Q: What does GGA-PBEsol give for ordered In0.25Ga0.75P (No. 8) (+3.6% (100) biaxial strain)?
A: The theoretical bandgap is 0.62 eV.

Task: estimate the MACE-MPA-0+D3(BJ) (machine-learned potential) result for Y4AsO4Cl (No. 10) ([010] axis strained uniaxially by -1%).
Answer: atomic volume 17.0 Å^3/atom

Q: What does MACE-MPA-0 (machine-learned potential) give for NaInOS (Pmm2)?
A: The atomic volume is 21.3 Å^3/atom.

Q: What does MACE-MPA-0 (machine-learned potential) give for KCu2VSe4 (No. 40) (-1% (100) biaxial strain)?
A: The atomic volume is 25.7 Å^3/atom.
When unstrained KCu2VSe4 (Ama2) is measured, the volume is 24.37 Å³/atom (293 K, diffraction).

Q: What does r²SCAN give for HfZrTi2O8 (No. 35) ([100] axis strained uniaxially by -0.5%)?
A: The distance from Zr to its farthest first-shell neighbor is 2.095 angstrom and the average Poisson strain is 0.065 %.

Q: What does PET-OMat-S (machine-learned potential) give for Hf7CN6 (No. 166)?
A: The compression modulus is 251 GPa.

Task: estimate the r2SCAN+D3(BJ) result for CsBr (cesium bromide) (No. 216).
Answer: energy difference ΔE vs. the rock salt (B1) structure 154.4 meV per atom

Task: estimate the PET-OMat-S (machine-learned potential) result for SrCaCu2Sb2 (No. 164).
Answer: formation energy from the elements -0.67 eV per atom